{"formula": "silver indium fluoride (AgIn2F7)", "sg": "R-3m, #166", "case": "[0001] axis strained uniaxially by -2.25%", "xc": "PET-OMAD-S (machine-learned potential)", "volume [Å³/atom]": 13}
{"formula": "zirconium chromium antimonide (Zr6CrSb2)", "sg": "P-62m, #189", "case": "[1-100] axis strained uniaxially by -0.5%", "xc": "DFT-PBEsol", "volume [Å³/atom]": 21}
{"formula": "Cu3Fe2Co intermetallic", "sg": "Pm, #6", "case": "at 2 GPa", "xc": "DFT-PBEsol", "volume [Å³/atom]": 11}
{"formula": "FeGeO3", "sg": "Cmcm, #63", "expt.": "FeGeO3 (C2/c): volume = 11.36 Å³/atom (diffraction)", "xc": "CHGNet 0.3.0 (machine-learned potential)", "volume [Å³/atom]": 10}